Relaxed structures from a DFT study of Zn on Mo's site in MoSe2 (P63/mmc)

They can include metastable forms and reference structures, such as a clean host or a free molecule. Learned potentials proposed many of the starting structures, and made any amorphous part.

A periodic cell (Mo17Se36Zn), relaxed in r2SCAN+rVV10 with forces of up to 0.13 eV/Å left:
54
Lattice="9.916 0 0 4.958 8.5875 0 0 0 13.0926" pbc="T T T"
Se 8.046 0.828 1.403
Se 1.81 0.809 1.557
Se 4.931 0.943 1.632
Se 6.598 3.83 1.635
Se 4.951 6.644 1.612
Se 8.308 6.674 1.565
Se 11.537 6.65 1.638
Se 3.219 3.778 1.727
Se 9.874 3.95 1.655
Zn 9.864 1.771 2.735
Mo 6.572 1.915 3.245
Mo 13.208 7.599 3.234
Mo 4.943 4.762 3.306
Mo 8.19 4.903 3.314
Mo 6.687 7.495 3.263
Mo 9.91 7.633 3.307
Mo 3.353 1.829 3.353
Mo 11.515 4.851 3.386
Se 8.466 1.085 4.715
Se 1.715 0.883 4.906
Se 6.618 3.799 4.947
Se 4.95 6.705 4.925
Se 5.035 0.953 4.966
Se 3.273 3.795 4.977
Se 9.881 3.979 4.998
Se 8.267 6.714 5.043
Se 11.609 6.769 4.972
Se 3.302 1.904 8.143
Se 6.618 1.907 8.146
Se 4.956 4.771 8.143
Se 8.264 4.771 8.149
Se 11.565 4.773 8.142
Se 9.92 7.638 8.149
Se 13.224 7.642 8.145
Se 9.919 1.91 8.152
Se 6.609 7.641 8.151
Mo 1.657 0.96 9.811
Mo 4.963 0.962 9.801
Mo 8.27 0.961 9.812
Mo 3.307 3.82 9.797
Mo 6.613 3.822 9.8
Mo 9.92 3.823 9.806
Mo 4.962 6.681 9.8
Mo 8.267 6.684 9.802
Mo 11.576 6.683 9.801
Se 3.31 1.913 11.461
Se 6.608 1.915 11.459
Se 9.919 1.913 11.472
Se 4.954 4.769 11.458
Se 8.26 4.772 11.459
Se 11.573 4.773 11.46
Se 6.61 7.628 11.46
Se 9.921 7.635 11.458
Se 13.225 7.628 11.458

A periodic cell (Mo17Se36Zn, charge +2), relaxed in r2SCAN+rVV10 with forces of up to 0.11 eV/Å left:
54
Lattice="9.916 0 0 4.958 8.5875 0 0 0 13.0926" pbc="T T T"
Se 8.292 6.713 1.539
Se 1.78 0.842 1.566
Se 5.035 0.956 1.607
Se 3.267 3.796 1.634
Se 6.622 3.791 1.641
Se 9.861 3.973 1.581
Se 4.97 6.659 1.606
Se 11.569 6.698 1.594
Se 8.375 0.971 1.723
Mo 3.345 1.837 3.244
Mo 6.575 1.912 3.347
Zn 10.139 2.059 3.252
Mo 4.954 4.76 3.28
Mo 11.531 4.85 3.277
Mo 8.194 4.905 3.273
Mo 6.684 7.5 3.275
Mo 9.928 7.647 3.275
Mo 13.217 7.583 3.258
Se 1.696 0.841 4.926
Se 8.272 0.99 4.924
Se 3.25 3.786 4.899
Se 4.951 6.673 4.931
Se 4.922 0.946 4.963
Se 6.615 3.841 4.958
Se 9.881 3.966 4.957
Se 8.297 6.696 5.005
Se 11.581 6.718 4.954
Se 3.315 1.914 8.163
Se 6.626 1.903 8.155
Se 9.923 1.911 8.16
Se 4.959 4.775 8.161
Se 8.269 4.775 8.163
Se 11.58 4.777 8.16
Se 6.614 7.634 8.166
Se 9.926 7.639 8.165
Se 13.232 7.643 8.161
Mo 1.664 0.968 9.816
Mo 4.978 0.965 9.812
Mo 8.275 0.961 9.815
Mo 3.315 3.822 9.815
Mo 6.622 3.823 9.806
Mo 9.933 3.825 9.812
Mo 4.968 6.687 9.819
Mo 8.273 6.686 9.813
Mo 11.586 6.693 9.815
Se 3.317 1.91 11.47
Se 6.623 1.914 11.467
Se 9.922 1.914 11.469
Se 4.965 4.769 11.467
Se 8.265 4.774 11.462
Se 11.579 4.777 11.466
Se 6.617 7.635 11.463
Se 9.927 7.639 11.463
Se 13.227 7.645 11.475

A periodic cell (Mo37Se76Zn), relaxed in r2SCAN+rVV10 with forces of up to 0.12 eV/Å left:
114
Lattice="-11.5687 -8.5875 0 -13.2214 5.725 0 -6.6107 0 -13.0926" pbc="T T T"
Se -8.425 0.826 -11.605
Se -16.413 -7.724 -11.471
Se -24.784 -4.798 -11.464
Se -21.481 -4.778 -11.485
Se -18.179 -4.582 -11.524
Se -26.407 -1.951 -11.452
Se -13.248 -1.959 -11.453
Se -9.966 -1.976 -11.48
Se -23.139 -1.929 -11.458
Se -19.845 -1.86 -11.464
Se -16.519 -1.859 -11.464
Se -24.83 0.923 -11.45
Se -21.513 0.943 -11.464
Se -14.874 0.941 -11.456
Se -11.623 0.914 -11.477
Se -18.192 0.962 -11.456
Se -19.825 3.79 -11.477
Se -16.501 3.776 -11.457
Se -14.955 -4.836 -11.374
Zn -18.223 -6.649 -10.182
Mo -8.302 -1.023 -9.852
Mo -9.95 1.868 -9.856
Mo -26.418 -3.852 -9.785
Mo -13.25 -3.853 -9.774
Mo -23.131 -3.849 -9.806
Mo -19.88 -3.757 -9.817
Mo -16.576 -3.695 -9.756
Mo -24.779 -0.978 -9.787
Mo -21.498 -0.952 -9.798
Mo -14.868 -0.957 -9.788
Mo -11.59 -0.991 -9.807
Mo -18.178 -0.934 -9.793
Mo -23.168 1.876 -9.795
Mo -19.861 1.903 -9.801
Mo -16.52 1.888 -9.79
Mo -13.225 1.89 -9.798
Mo -18.161 4.661 -9.79
Mo -14.804 -6.81 -9.736
Se -8.159 0.978 -8.323
Se -21.458 -4.809 -8.166
Se -18.171 -4.666 -8.157
Se -11.561 0.929 -8.158
Se -16.419 -7.713 -8.118
Se -14.939 -4.817 -8.134
Se -11.589 -4.796 -8.122
Se -26.363 -1.966 -8.097
Se -23.123 -1.942 -8.136
Se -19.846 -1.886 -8.139
Se -13.23 -1.938 -8.127
Se -9.926 -1.931 -8.149
Se -16.519 -1.832 -8.102
Se -21.507 0.945 -8.132
Se -14.863 0.946 -8.127
Se -18.203 0.968 -8.134
Se -19.852 3.812 -8.147
Se -16.506 3.772 -8.119
Se -13.195 3.783 -8.129
Se -18.178 -6.678 -4.932
Se -14.872 -6.683 -4.931
Se -11.567 -6.678 -4.919
Se -23.135 -3.815 -4.927
Se -19.832 -3.815 -4.93
Se -16.529 -3.814 -4.933
Se -13.219 -3.818 -4.927
Se -9.916 -3.816 -4.925
Se -21.486 -0.955 -4.925
Se -18.18 -0.954 -4.926
Se -14.873 -0.954 -4.927
Se -11.565 -0.953 -4.93
Se -4.959 -0.955 -4.929
Se -8.262 -0.949 -4.932
Se -19.832 1.91 -4.926
Se -16.527 1.908 -4.927
Se -13.22 1.908 -4.93
Se -9.911 1.907 -4.933
Se -14.875 4.772 -4.925
Mo -13.222 -7.633 -3.263
Mo -21.484 -4.771 -3.271
Mo -18.179 -4.769 -3.272
Mo -14.876 -4.77 -3.274
Mo -11.567 -4.769 -3.262
Mo -8.262 -4.771 -3.269
Mo -23.135 -1.908 -3.262
Mo -19.832 -1.908 -3.268
Mo -16.526 -1.908 -3.269
Mo -13.22 -1.908 -3.271
Mo -9.913 -1.906 -3.27
Mo -6.611 -1.907 -3.268
Mo -18.18 0.955 -3.268
Mo -14.873 0.954 -3.269
Mo -11.566 0.955 -3.271
Mo -8.261 0.956 -3.27
Mo -4.957 0.954 -3.272
Mo -16.528 3.816 -3.269
Mo -13.219 3.816 -3.273
Se -14.878 -6.675 -1.612
Se -11.568 -6.678 -1.6
Se -23.137 -3.82 -1.608
Se -19.833 -3.817 -1.61
Se -16.527 -3.817 -1.612
Se -13.226 -3.814 -1.61
Se -9.912 -3.813 -1.607
Se -6.613 -3.817 -1.607
Se -21.482 -0.953 -1.605
Se -18.179 -0.954 -1.608
Se -14.874 -0.954 -1.61
Se -11.567 -0.953 -1.611
Se -8.262 -0.952 -1.61
Se -4.958 -0.953 -1.609
Se -16.526 1.908 -1.609
Se -13.219 1.909 -1.611
Se -9.915 1.909 -1.611
Se -6.609 1.91 -1.612
Se -14.872 4.766 -1.61

A periodic cell (Mo17Se36Zn), relaxed in r2SCAN+rVV10 with forces of up to 0.22 eV/Å left:
54
Lattice="9.916 0 0 4.958 8.5875 0 0 0 13.0926" pbc="T T T"
Se 8.203 0.85 1.497
Se 8.284 6.641 1.52
Se 4.938 0.883 1.571
Se 3.241 3.716 1.645
Se 6.614 3.77 1.576
Se 4.972 6.602 1.579
Se 11.551 6.613 1.568
Se 1.664 0.826 1.671
Se 9.87 3.826 1.655
Mo 6.588 1.847 3.182
Mo 4.947 4.697 3.246
Mo 13.217 7.541 3.186
Mo 3.356 1.77 3.291
Mo 11.531 4.796 3.284
Mo 8.191 4.851 3.263
Mo 6.689 7.432 3.273
Mo 9.917 7.576 3.251
Zn 10.218 2.02 3.49
Se 8.375 0.952 4.773
Se 5.049 0.893 4.909
Se 3.272 3.736 4.907
Se 6.62 3.735 4.885
Se 4.944 6.62 4.894
Se 11.611 6.695 4.911
Se 1.823 0.748 5.022
Se 9.892 3.974 5.009
Se 8.303 6.635 5.007
Se 9.914 1.908 8.147
Se 11.567 4.773 8.149
Se 13.219 7.636 8.149
Se 3.305 1.907 8.151
Se 6.61 1.906 8.151
Se 4.951 4.767 8.15
Se 8.255 4.769 8.155
Se 6.604 7.627 8.157
Se 9.915 7.636 8.154
Mo 1.653 0.956 9.807
Mo 4.959 0.959 9.81
Mo 8.266 0.958 9.811
Mo 3.303 3.817 9.809
Mo 6.608 3.818 9.81
Mo 9.917 3.82 9.805
Mo 4.955 6.679 9.809
Mo 8.262 6.681 9.811
Mo 11.573 6.681 9.809
Se 3.299 1.905 11.469
Se 6.608 1.907 11.468
Se 9.916 1.91 11.466
Se 4.949 4.766 11.466
Se 8.26 4.767 11.464
Se 11.564 4.768 11.467
Se 6.604 7.634 11.466
Se 9.917 7.632 11.464
Se 13.219 7.631 11.468

A periodic cell (Mo37Se76Zn), relaxed in r2SCAN+rVV10 with forces of up to 0.15 eV/Å left:
114
Lattice="-11.5687 -8.5875 0 -13.2214 5.725 0 -6.6107 0 -13.0926" pbc="T T T"
Se -8.333 0.841 -11.558
Se -24.774 -4.835 -11.502
Se -21.463 -4.809 -11.516
Se -26.401 -1.985 -11.491
Se -23.128 -1.964 -11.497
Se -13.234 -1.993 -11.494
Se -9.945 -2.003 -11.52
Se -19.829 -1.918 -11.49
Se -16.514 -1.911 -11.498
Se -24.817 0.891 -11.492
Se -21.499 0.907 -11.504
Se -18.18 0.919 -11.492
Se -14.862 0.898 -11.498
Se -11.603 0.882 -11.518
Se -16.498 3.744 -11.49
Se -19.808 3.758 -11.511
Se -16.48 -7.728 -11.427
Se -14.939 -4.867 -11.422
Se -18.179 -4.741 -11.439
Mo -8.28 -1.042 -9.896
Mo -9.925 1.838 -9.903
Mo -14.797 -6.84 -9.791
Mo -26.409 -3.888 -9.825
Mo -23.124 -3.883 -9.844
Mo -13.237 -3.885 -9.817
Mo -19.879 -3.798 -9.821
Mo -16.571 -3.745 -9.797
Mo -24.771 -1.01 -9.828
Mo -21.488 -0.984 -9.837
Mo -18.166 -0.975 -9.826
Mo -14.856 -0.998 -9.829
Mo -11.574 -1.024 -9.848
Mo -23.155 1.844 -9.837
Mo -16.504 1.846 -9.83
Mo -19.849 1.865 -9.84
Mo -13.214 1.851 -9.839
Mo -18.15 4.618 -9.808
Zn -17.903 -6.577 -9.605
Se -8.19 0.924 -8.29
Se -14.915 -4.85 -8.177
Se -21.469 -4.845 -8.194
Se -11.575 -4.828 -8.164
Se -23.117 -1.973 -8.176
Se -13.213 -1.971 -8.168
Se -9.909 -1.959 -8.191
Se -19.843 -1.902 -8.167
Se -21.498 0.912 -8.172
Se -18.187 0.928 -8.171
Se -14.847 0.904 -8.168
Se -11.542 0.894 -8.2
Se -16.482 3.719 -8.154
Se -13.188 3.745 -8.169
Se -19.847 3.766 -8.181
Se -16.34 -7.808 -8.06
Se -18.181 -4.607 -8.071
Se -26.354 -1.997 -8.142
Se -16.503 -1.873 -8.14
Se -18.177 -6.677 -4.941
Se -14.868 -6.678 -4.933
Se -11.567 -6.679 -4.931
Se -23.136 -3.816 -4.935
Se -19.836 -3.813 -4.934
Se -16.522 -3.813 -4.935
Se -13.22 -3.818 -4.935
Se -9.915 -3.816 -4.934
Se -21.486 -0.953 -4.932
Se -18.18 -0.953 -4.933
Se -14.872 -0.954 -4.935
Se -11.566 -0.953 -4.938
Se -8.262 -0.952 -4.94
Se -4.959 -0.959 -4.933
Se -19.834 1.909 -4.933
Se -16.527 1.908 -4.934
Se -13.22 1.909 -4.937
Se -9.913 1.909 -4.94
Se -14.874 4.772 -4.933
Mo -13.22 -7.633 -3.271
Mo -21.486 -4.77 -3.275
Mo -18.178 -4.769 -3.28
Mo -14.871 -4.77 -3.273
Mo -11.567 -4.77 -3.273
Mo -8.264 -4.772 -3.273
Mo -23.136 -1.908 -3.272
Mo -19.833 -1.906 -3.273
Mo -16.525 -1.907 -3.275
Mo -13.219 -1.908 -3.277
Mo -9.914 -1.907 -3.277
Mo -6.612 -1.908 -3.274
Mo -18.18 0.955 -3.275
Mo -14.873 0.954 -3.276
Mo -11.566 0.955 -3.277
Mo -8.261 0.956 -3.28
Mo -4.956 0.955 -3.279
Mo -16.526 3.816 -3.274
Mo -13.22 3.817 -3.277
Se -14.875 -6.679 -1.615
Se -11.567 -6.677 -1.611
Se -23.137 -3.816 -1.613
Se -19.832 -3.817 -1.617
Se -16.526 -3.816 -1.618
Se -13.218 -3.815 -1.614
Se -9.917 -3.814 -1.612
Se -6.613 -3.818 -1.615
Se -21.486 -0.955 -1.61
Se -18.179 -0.954 -1.615
Se -14.872 -0.954 -1.617
Se -11.567 -0.953 -1.619
Se -8.263 -0.951 -1.618
Se -4.958 -0.952 -1.617
Se -16.526 1.907 -1.617
Se -13.219 1.909 -1.619
Se -9.914 1.909 -1.619
Se -6.609 1.91 -1.622
Se -14.873 4.769 -1.614

A periodic cell (Mo37Se76Zn, charge +1, atomic moments summing to 0.9 μB), relaxed in r2SCAN+rVV10 with forces of up to 0.13 eV/Å left:
114
Lattice="-11.5687 -8.5875 0 -13.2214 5.725 0 -6.6107 0 -13.0926" pbc="T T T"
Se -16.418 -7.658 -11.492
Se -14.903 -4.76 -11.479
Se -24.762 -4.74 -11.487
Se -21.461 -4.741 -11.472
Se -18.181 -4.602 -11.515
Se -26.375 -1.895 -11.497
Se -23.119 -1.871 -11.486
Se -13.214 -1.882 -11.489
Se -9.918 -1.878 -11.483
Se -19.835 -1.81 -11.496
Se -16.507 -1.81 -11.506
Se -24.791 0.991 -11.489
Se -21.485 1.01 -11.487
Se -18.182 1.018 -11.484
Se -14.853 0.992 -11.489
Se -11.567 0.984 -11.482
Se -16.485 3.826 -11.492
Se -19.823 3.879 -11.46
Se -8.23 1.004 -11.43
Mo -16.552 -3.688 -9.851
Mo -14.798 -6.714 -9.839
Mo -26.411 -3.794 -9.822
Mo -23.119 -3.781 -9.82
Mo -13.228 -3.79 -9.833
Mo -19.851 -3.693 -9.835
Mo -24.766 -0.914 -9.823
Mo -21.486 -0.89 -9.822
Mo -18.167 -0.89 -9.828
Mo -14.855 -0.91 -9.827
Mo -11.567 -0.924 -9.818
Mo -8.304 -0.945 -9.795
Mo -23.141 1.94 -9.822
Mo -16.506 1.936 -9.823
Mo -13.212 1.946 -9.823
Mo -9.95 1.928 -9.799
Mo -19.838 1.961 -9.815
Mo -18.112 4.738 -9.808
Zn -18.065 -6.636 -9.71
Se -14.914 -4.76 -8.205
Se -21.458 -4.725 -8.164
Se -11.58 -4.736 -8.161
Se -18.18 -4.627 -8.157
Se -26.388 -1.888 -8.155
Se -23.12 -1.869 -8.158
Se -13.224 -1.891 -8.163
Se -19.829 -1.82 -8.159
Se -16.512 -1.833 -8.161
Se -21.489 1.004 -8.152
Se -18.176 1.008 -8.16
Se -14.857 0.986 -8.16
Se -13.194 3.848 -8.156
Se -19.818 3.866 -8.152
Se -16.397 -7.679 -8.117
Se -9.938 -1.899 -8.143
Se -8.337 0.944 -8.102
Se -11.595 0.979 -8.148
Se -16.473 3.815 -8.146
Se -18.174 -6.68 -4.935
Se -14.868 -6.68 -4.931
Se -11.566 -6.679 -4.928
Se -23.135 -3.816 -4.93
Se -19.831 -3.816 -4.932
Se -16.522 -3.817 -4.933
Se -13.22 -3.819 -4.931
Se -9.914 -3.817 -4.93
Se -21.483 -0.955 -4.93
Se -18.176 -0.955 -4.931
Se -14.871 -0.955 -4.932
Se -11.566 -0.954 -4.931
Se -8.259 -0.955 -4.933
Se -4.954 -0.958 -4.929
Se -19.829 1.909 -4.929
Se -16.524 1.909 -4.929
Se -13.22 1.91 -4.929
Se -9.914 1.91 -4.933
Se -14.872 4.772 -4.928
Mo -13.218 -7.633 -3.27
Mo -21.483 -4.77 -3.272
Mo -18.176 -4.772 -3.275
Mo -14.871 -4.773 -3.272
Mo -11.567 -4.77 -3.27
Mo -8.261 -4.772 -3.272
Mo -23.134 -1.908 -3.271
Mo -19.829 -1.908 -3.273
Mo -16.524 -1.91 -3.273
Mo -13.22 -1.91 -3.273
Mo -9.912 -1.908 -3.273
Mo -6.608 -1.909 -3.27
Mo -18.176 0.954 -3.272
Mo -14.872 0.953 -3.271
Mo -11.567 0.955 -3.272
Mo -8.261 0.955 -3.276
Mo -4.953 0.953 -3.274
Mo -16.523 3.817 -3.269
Mo -13.219 3.819 -3.271
Se -14.871 -6.681 -1.611
Se -11.565 -6.678 -1.611
Se -23.135 -3.817 -1.612
Se -19.829 -3.817 -1.616
Se -16.524 -3.819 -1.615
Se -13.22 -3.816 -1.613
Se -9.913 -3.816 -1.613
Se -6.61 -3.819 -1.613
Se -21.481 -0.955 -1.612
Se -18.177 -0.955 -1.615
Se -14.872 -0.956 -1.615
Se -11.566 -0.955 -1.616
Se -8.261 -0.953 -1.616
Se -4.955 -0.953 -1.613
Se -16.524 1.908 -1.613
Se -13.219 1.911 -1.614
Se -9.913 1.908 -1.616
Se -6.608 1.908 -1.617
Se -14.872 4.774 -1.608

A periodic cell (Mo17Se36Zn, charge +1, atomic moments summing to 0.9 μB), relaxed in r2SCAN+rVV10:
54
Lattice="9.916 0 0 4.958 8.5875 0 0 0 13.0926" pbc="T T T"
Se 8.005 0.796 1.395
Se 1.834 0.804 1.535
Se 4.961 6.634 1.627
Se 8.31 6.659 1.616
Se 4.933 0.944 1.66
Se 3.234 3.789 1.742
Se 6.629 3.83 1.677
Se 9.884 3.915 1.704
Se 11.522 6.628 1.663
Zn 9.841 1.695 2.68
Mo 13.197 7.599 3.245
Mo 6.579 1.902 3.284
Mo 4.952 4.754 3.33
Mo 6.668 7.535 3.276
Mo 9.912 7.636 3.337
Mo 3.346 1.852 3.371
Mo 11.532 4.834 3.424
Mo 8.233 4.89 3.379
Se 8.458 1.085 4.735
Se 1.65 0.947 4.887
Se 4.951 6.708 4.937
Se 5.017 0.961 4.987
Se 3.292 3.805 5.01
Se 6.627 3.801 4.983
Se 11.616 6.776 5.003
Se 9.89 3.987 5.057
Se 8.248 6.745 5.058
Se 3.301 1.904 8.126
Se 6.618 1.904 8.126
Se 9.918 1.909 8.135
Se 4.958 4.774 8.124
Se 8.269 4.773 8.128
Se 11.562 4.773 8.124
Se 6.611 7.644 8.13
Se 9.918 7.639 8.131
Se 13.224 7.643 8.126
Mo 1.657 0.962 9.791
Mo 4.964 0.964 9.779
Mo 8.271 0.961 9.79
Mo 3.309 3.822 9.774
Mo 6.615 3.823 9.773
Mo 9.922 3.825 9.785
Mo 4.964 6.685 9.777
Mo 8.268 6.686 9.778
Mo 11.575 6.686 9.777
Se 3.311 1.917 11.439
Se 6.608 1.919 11.435
Se 4.957 4.77 11.434
Se 8.26 4.774 11.437
Se 11.574 4.774 11.438
Se 6.611 7.629 11.438
Se 9.919 7.636 11.437
Se 13.224 7.628 11.434
Se 9.917 1.914 11.451

A periodic cell (Mo17Se36Zn, charge +1, atomic moments summing to 0.9 μB), relaxed in r2SCAN+rVV10 with forces of up to 0.13 eV/Å left:
54
Lattice="9.916 0 0 4.958 8.5875 0 0 0 13.0926" pbc="T T T"
Se 1.733 0.88 1.515
Se 5.049 0.964 1.538
Se 3.281 3.821 1.512
Se 8.278 6.687 1.456
Se 11.6 6.765 1.536
Se 6.626 3.799 1.578
Se 9.886 3.921 1.564
Se 4.935 6.708 1.559
Se 8.498 1.089 1.837
Mo 3.326 1.854 3.112
Mo 11.523 4.845 3.13
Mo 4.938 4.772 3.198
Mo 8.202 4.899 3.213
Mo 6.675 7.542 3.175
Mo 9.897 7.643 3.19
Mo 6.571 1.909 3.284
Mo 13.191 7.611 3.268
Zn 9.694 1.882 3.931
Se 3.224 3.783 4.777
Se 1.738 0.858 4.867
Se 4.882 0.952 4.862
Se 6.585 3.849 4.888
Se 9.868 4.032 4.93
Se 4.962 6.671 4.871
Se 8.265 6.724 4.915
Se 11.52 6.657 4.865
Se 7.962 0.786 5.171
Se 3.307 1.915 8.184
Se 6.604 1.919 8.189
Se 9.918 1.911 8.171
Se 4.954 4.773 8.189
Se 8.258 4.777 8.184
Se 11.574 4.775 8.183
Se 6.609 7.631 8.185
Se 9.917 7.638 8.185
Se 13.227 7.627 8.189
Mo 1.657 0.961 9.837
Mo 4.962 0.963 9.844
Mo 8.269 0.963 9.832
Mo 3.307 3.822 9.849
Mo 6.614 3.825 9.847
Mo 9.92 3.823 9.833
Mo 8.267 6.686 9.844
Mo 11.575 6.685 9.844
Mo 4.963 6.684 9.85
Se 3.3 1.904 11.498
Se 6.618 1.907 11.496
Se 9.915 1.912 11.487
Se 4.957 4.771 11.498
Se 8.269 4.771 11.492
Se 11.56 4.773 11.496
Se 6.612 7.641 11.495
Se 9.919 7.637 11.492
Se 13.22 7.645 11.495

A periodic cell (Mo17Se36Zn, charge +1, net moment 1 μB), relaxed in HSE06:
54
Lattice="9.916 0 0 4.958 8.5875 0 0 0 13.0926" pbc="T T T"
Se 1.779 0.825 1.595
Se 5.009 0.943 1.611
Se 6.609 3.813 1.647
Se 9.868 4.002 1.593
Se 4.956 6.658 1.639
Se 8.292 6.704 1.555
Se 11.578 6.729 1.61
Se 3.251 3.788 1.657
Se 8.37 1.002 1.757
Mo 3.361 1.818 3.259
Mo 6.563 1.916 3.299
Zn 10.165 2.069 3.255
Mo 4.937 4.75 3.276
Mo 8.196 4.905 3.273
Mo 11.521 4.87 3.263
Mo 6.681 7.506 3.271
Mo 9.924 7.644 3.274
Mo 13.214 7.576 3.289
Se 1.737 0.836 4.922
Se 4.964 0.938 4.947
Se 8.298 0.967 4.879
Se 3.238 3.78 4.872
Se 6.606 3.829 4.918
Se 9.866 3.973 4.933
Se 4.962 6.653 4.917
Se 11.562 6.705 4.944
Se 8.29 6.701 4.987
Se 3.314 1.913 8.181
Se 6.622 1.911 8.179
Se 9.927 1.915 8.181
Se 4.962 4.773 8.181
Se 8.27 4.776 8.183
Se 11.578 4.776 8.18
Se 6.617 7.636 8.184
Se 9.927 7.641 8.184
Se 13.231 7.641 8.18
Mo 1.665 0.963 9.817
Mo 4.972 0.965 9.815
Mo 8.279 0.965 9.816
Mo 3.315 3.823 9.817
Mo 6.621 3.824 9.814
Mo 9.929 3.827 9.816
Mo 4.968 6.687 9.816
Mo 8.275 6.688 9.815
Mo 11.584 6.688 9.816
Se 8.268 4.775 11.447
Se 6.617 7.635 11.449
Se 9.928 7.639 11.447
Se 3.315 1.912 11.453
Se 6.623 1.913 11.451
Se 9.926 1.915 11.452
Se 4.964 4.772 11.45
Se 11.577 4.777 11.451
Se 13.23 7.641 11.452

A periodic cell (Mo17Se36Zn), relaxed in HSE06 with forces of up to 0.14 eV/Å left:
54
Lattice="9.916 0 0 4.958 8.5875 0 0 0 13.0926" pbc="T T T"
Se 8.296 6.701 1.547
Se 1.788 0.83 1.591
Se 5.018 0.948 1.626
Se 9.878 4.004 1.598
Se 4.952 6.676 1.647
Se 11.59 6.738 1.623
Se 8.323 0.98 1.696
Se 3.259 3.792 1.657
Se 6.618 3.807 1.653
Zn 10.111 2.029 3.237
Mo 3.365 1.822 3.254
Mo 6.581 1.906 3.302
Mo 4.948 4.759 3.276
Mo 8.186 4.92 3.275
Mo 11.524 4.871 3.257
Mo 6.69 7.487 3.269
Mo 9.917 7.638 3.275
Mo 13.212 7.596 3.3
Se 1.74 0.851 4.905
Se 4.97 0.945 4.931
Se 8.25 0.938 4.94
Se 3.244 3.782 4.864
Se 6.613 3.821 4.917
Se 9.877 3.964 4.916
Se 4.964 6.667 4.917
Se 11.566 6.701 4.934
Se 8.291 6.704 4.996
Se 3.315 1.913 8.181
Se 6.621 1.913 8.179
Se 9.928 1.915 8.181
Se 4.963 4.774 8.182
Se 8.272 4.776 8.182
Se 11.578 4.776 8.18
Se 6.618 7.639 8.184
Se 9.928 7.642 8.184
Se 13.232 7.641 8.179
Mo 1.668 0.963 9.819
Mo 4.973 0.967 9.817
Mo 8.278 0.964 9.816
Mo 3.316 3.824 9.818
Mo 6.623 3.825 9.817
Mo 9.93 3.828 9.817
Mo 4.97 6.688 9.817
Mo 8.276 6.688 9.817
Mo 11.586 6.688 9.816
Se 3.316 1.913 11.456
Se 6.623 1.913 11.454
Se 9.927 1.915 11.454
Se 4.965 4.774 11.453
Se 8.271 4.776 11.45
Se 11.578 4.778 11.454
Se 6.618 7.637 11.452
Se 9.929 7.64 11.45
Se 13.231 7.641 11.454

A periodic cell (Mo17Se36Zn, charge -1, net moment 3 μB), relaxed in HSE06:
54
Lattice="9.916 0 0 4.958 8.5875 0 0 0 13.0926" pbc="T T T"
Se 1.727 0.891 1.601
Se 4.981 0.943 1.61
Se 8.242 0.928 1.634
Se 9.893 3.909 1.616
Se 4.959 6.682 1.644
Se 8.282 6.693 1.602
Se 11.555 6.692 1.608
Se 3.276 3.805 1.654
Se 6.622 3.807 1.657
Mo 3.361 1.858 3.26
Mo 6.552 1.877 3.283
Zn 9.983 1.963 3.273
Mo 4.947 4.762 3.27
Mo 11.553 4.848 3.275
Mo 8.255 4.851 3.274
Mo 6.671 7.585 3.266
Mo 9.92 7.638 3.269
Mo 13.167 7.595 3.261
Se 1.707 0.892 4.918
Se 4.955 0.94 4.93
Se 8.226 0.939 4.913
Se 3.277 3.798 4.882
Se 6.617 3.816 4.896
Se 9.901 3.924 4.941
Se 4.955 6.689 4.885
Se 8.281 6.695 4.937
Se 11.566 6.706 4.93
Se 3.304 1.907 8.178
Se 6.611 1.906 8.176
Se 9.916 1.908 8.179
Se 4.955 4.77 8.18
Se 8.262 4.77 8.177
Se 11.567 4.77 8.177
Se 6.608 7.633 8.178
Se 9.915 7.634 8.181
Se 13.222 7.635 8.177
Mo 1.657 0.956 9.816
Mo 4.962 0.96 9.816
Mo 8.266 0.957 9.816
Mo 3.306 3.818 9.816
Mo 6.614 3.818 9.814
Mo 9.919 3.822 9.816
Mo 4.96 6.683 9.817
Mo 8.264 6.681 9.816
Mo 11.574 6.682 9.816
Se 3.304 1.906 11.455
Se 6.612 1.907 11.454
Se 9.916 1.908 11.453
Se 4.957 4.768 11.452
Se 8.261 4.769 11.453
Se 11.567 4.77 11.454
Se 6.61 7.633 11.454
Se 9.916 7.632 11.451
Se 13.22 7.635 11.456

A periodic cell (Mo17Se36Zn, charge -2), relaxed in HSE06:
54
Lattice="9.916 0 0 4.958 8.5875 0 0 0 13.0926" pbc="T T T"
Se 1.727 0.896 1.623
Se 4.973 0.935 1.588
Se 8.229 0.934 1.648
Se 9.903 3.92 1.619
Se 8.283 6.696 1.588
Se 11.559 6.709 1.594
Se 3.266 3.795 1.673
Se 6.62 3.809 1.653
Se 4.955 6.686 1.651
Mo 3.395 1.831 3.27
Mo 6.531 1.881 3.269
Zn 9.971 1.954 3.276
Mo 4.953 4.766 3.269
Mo 8.233 4.876 3.269
Mo 11.546 4.887 3.268
Mo 6.678 7.556 3.269
Mo 9.919 7.641 3.269
Mo 13.168 7.578 3.271
Se 1.729 0.895 4.915
Se 8.225 0.93 4.897
Se 3.265 3.796 4.865
Se 6.62 3.809 4.884
Se 9.902 3.921 4.921
Se 4.956 6.685 4.889
Se 8.284 6.695 4.95
Se 11.558 6.706 4.944
Se 4.974 0.933 4.95
Se 3.304 1.907 8.176
Se 6.612 1.907 8.175
Se 9.916 1.909 8.177
Se 4.956 4.77 8.178
Se 8.263 4.769 8.176
Se 11.567 4.77 8.175
Se 6.609 7.634 8.176
Se 9.915 7.636 8.181
Se 13.221 7.637 8.174
Mo 1.658 0.955 9.816
Mo 4.961 0.961 9.817
Mo 8.266 0.957 9.816
Mo 3.305 3.818 9.816
Mo 6.615 3.818 9.816
Mo 9.919 3.823 9.816
Mo 4.96 6.684 9.816
Mo 8.263 6.681 9.816
Mo 11.575 6.681 9.815
Se 3.303 1.906 11.458
Se 6.614 1.906 11.458
Se 9.916 1.908 11.455
Se 4.956 4.769 11.454
Se 8.262 4.769 11.455
Se 11.568 4.77 11.456
Se 6.609 7.634 11.456
Se 9.917 7.632 11.451
Se 13.221 7.636 11.457
